tetragonal FeSb<sub>2</sub> (iron diantimonide) (I4/mcm, tetragonal)
functional: MACE-MPA-0 (machine-learned potential)
V/N: 19.9 Å³/atom
expt.: FeSb2 (Pnnm): volume = 20.32 Å³/atom (diffraction)